Simulation summary

| crystal | symmetry | case | theory | remark | result | experimental value |
|---|---|---|---|---|---|---|
| tetragonal CdSiBi<sub>2</sub> | I-42d, No. 122 | - | DFT (PBEsol) | - | minimum optical phonon frequency ω<sub>min</sub> at the Γ point (imaginary modes negative) 11.97 cm^-1 | - |
| trigonal Ta<sub>5</sub>VC<sub>6</sub> | P-3m1, No. 164 | - | DFT (PBE) | - | ρ<sub>calc</sub> 13.06 g/cc; mean distance to the closest neighbouring atom 2.209 Å; lattice parameter a 3.141 Å; c-axis lattice parameter 15.29 Å; ⟨d⟩ from the V site to its 6 NNs 2.156 Å | - |
| rhombohedral In<sub>3</sub>GaSbP<sub>3</sub> | R3m, No. 160 | - | DFT-LDA | - | lattice parameter a 8.300 Å; c-axis lattice parameter 10.24 Å; ρ<sub>calc</sub> 5.131 g/cc; mean distance to the closest neighbouring atom 2.471 Å; minimum first-shell coordination distance d<sub>min</sub> of Sb 2.575 Å; longest Sb bond length in the first coordination shell 2.705 Å | - |
| tetragonal LaMnPS | P4/nmm, No. 129 | - | DFT (PBEsol) | - | volume per atom 17.9 Å³ per atom | - |
| tetragonal TiWRu<sub>2</sub> | P4/mmm, No. 123 | (001) biaxial strain, ε = -4.5% | r2SCAN meta-GGA | - | volume per atom 14.1 Å³ per atom | - |
| monoclinic GeSi<sub>2</sub>N<sub>4</sub> | Pm, No. 6 | -2.25% biaxial strain in (010), no Poisson relaxation | DFT (PBE) | - | conduction-band effective mass 0.44 m_0 | - |
| trigonal Cs<sub>2</sub>PdC<sub>2</sub> | P-3m1, No. 164 | - | DFT (PBE) | - | second-order elastic constant C<sub>33</sub> 191.4 GPa; second-order elastic constant C<sub>44</sub> 4.07 GPa; Voigt-Reuss-Hill Poisson ratio ν<sub>VRH</sub> 0.320 | - |
| monoclinic Cd<sub>3</sub>HgS<sub>3</sub>Se | Pm, No. 6 | +3% uniaxial deformation along [001] | GLLB-SC | - | calculated lowest direct band-gap energy E<sub>dir</sub> 1.197 eV | - |
| rhombohedral Ga<sub>3</sub>V<sub>2</sub>As<sub>3</sub> | R32, No. 155 | - | DFT (PBEsol) | - | heat of formation -0.04 eV per atom | - |
| monoclinic ordered InBr<sub>0.5</sub>I<sub>0.5</sub> | Cm, No. 8 | (001) biaxial strain, ε = +2% | PET-OMAD-S (machine-learned potential) | - | volume per atom 33.2 Å³ per atom | - |
| orthorhombic Ca<sub>2</sub>CoNi<sub>6</sub>P<sub>4</sub> | Pmn2<sub>1</sub>, No. 31 | - | DFT (PBE) | - | volume per atom 13.4 Å³ per atom | - |
| orthorhombic Zr<sub>2</sub>NbN<sub>3</sub> | Immm, No. 71 | (001) biaxial strain, ε = +1.2% | PET-MAD-S 1.6 (machine-learned potential) | - | E(ε) − E(0) 3.736 meV/atom; direction-averaged in-plane stress σ<sub>ip</sub> (positive for tension) 4.203 GPa | - |
| InGa2AlO6 | Cm | +1.6% biaxial strain in the (001) plane, other dimensions held | PBE+D4 | - | conduction-band effective mass 0.22 m_0 | - |
| rhombohedral yttrium orthoaluminate (YAlO<sub>3</sub>) | R32, No. 155 | - | SevenNet-0 (machine-learned potential) | - | volume per atom 11.7 Å³ per atom | YAlO3 (P63/mmc): volume 12.34 Å³/atom (diffraction) |
| tetragonal RuCoAl<sub>2</sub> | I4/mmm, No. 139 | -1% uniaxial deformation along [100] | DFT (PBEsol) | - | c-axis lattice parameter 11.72 Å; ρ<sub>calc</sub> 7.263 g/cc; mean distance to the closest neighbouring atom 2.503 Å; minimum first-shell coordination distance d<sub>min</sub> of Co 2.502 Å; longest Co bond length in the first coordination shell 2.529 Å; mean ε<sub>trans</sub> 0.258 % | - |
| Ba2ScTaO6 | P4/mmm | -3.6% biaxial strain in the (001) plane, other dimensions held | r2SCAN meta-GGA | doubtful | hole effective mass m<sub>h</sub>* harmonically averaged over directions 1.604 m_0 | - |
| ZrTi3O8 | Cm | +0.8% biaxial strain in the (100) plane | DFT-LDA | doubtful | hole effective mass m<sub>h</sub>* harmonically averaged over directions 3.639 m_0 | - |
| rhombohedral Sc<sub>2</sub>InGaO<sub>6</sub> | R3, No. 146 | -1.2% uniaxial deformation along [11-20] | DFT (PBEsol) | - | lattice parameter a 5.276 Å; c-axis lattice parameter 14.23 Å; ρ<sub>calc</sub> 5.424 g/cc; mean distance to the closest neighbouring atom 2.011 Å; minimum first-shell coordination distance d<sub>min</sub> of In 2.118 Å; longest In bond length in the first coordination shell 2.282 Å | - |
| orthorhombic Fe<sub>2</sub>PtPd | Cmcm, No. 63 | - | optB88-vdW | doubtful: it includes the strain energy of another functional's geometry | energy relative to the Pmmm ordering 0.830 meV/atom | - |
| Bi2FeAlO6 | R3 | +3% uniaxial strain along [0001] | DFT (PBE) | - | volume per atom 12.6 Å³ per atom | - |
| rhombohedral magnesium oxide (MgO) | R-3m, No. 166 | - | DFT (PBEsol) | - | lattice parameter a 2.965 Å; c-axis lattice parameter 59.31 Å; ρ<sub>calc</sub> 3.558 g/cc; mean distance to the closest neighbouring atom 2.105 Å; shortest distance between magnesium and a neighbouring atom 2.098 Å | MgO (magnesia, Fm-3m): density 3.58 g/cm³ |
| monoclinic Li<sub>2</sub>TaNbO<sub>6</sub> | C2, No. 5 | - | MACE-MPA-0 (machine-learned potential) | - | energy relative to the C2/m ordering -0.336 meV/atom | - |
| hexagonal Hf<sub>2</sub>N<sub>2</sub>S | P6<sub>3</sub>/mmc, No. 194 | - | DFT (PBE) | - | calculated energy gap 0.91 eV | - |
| trigonal SnGeSi<sub>2</sub>O<sub>8</sub> | P3, No. 143 | pressurized to 2 GPa | r2SCAN meta-GGA | - | volume per atom 17.2 Å³ per atom | - |